Calculated properties

Ba3Bi2Se7 in I4/mmm by LDA (remark: doubtful: it includes the strain energy of another functional's geometry) -> enthalpy of formation -1.0 eV per atom
Al8N2P4SbAs in Amm2, -2.25% uniaxial strain along [001] by PBEsol -> density of states within about 0.4 eV of the Fermi energy 0.073 states/eV per atom, E(ε) − E(0) 1.934 meV per atom, uniaxial stress σ (positive in tension) -1.408 GPa
CeZnIn in P63/mmc by HSE06 (remark: doubtful: it includes the strain energy of another functional's geometry) -> enthalpy of formation -0.5 eV per atom
PtS2Cl6 in P-1, at 2 GPa by r²SCAN+D3(BJ) -> cell parameter a 4.840 Å, b-axis length 5.734 Å, c-axis lattice parameter 7.754 Å, ρ 3.862 g/cc, mean nearest-neighbor separation 2.108 Å, d_min(Pt–first shell) 2.257 Å; vs experiment: PtS2Cl6 (P-1): a = 4.339, b = 6.821, c = 8.174 Å (on the paper's own axes)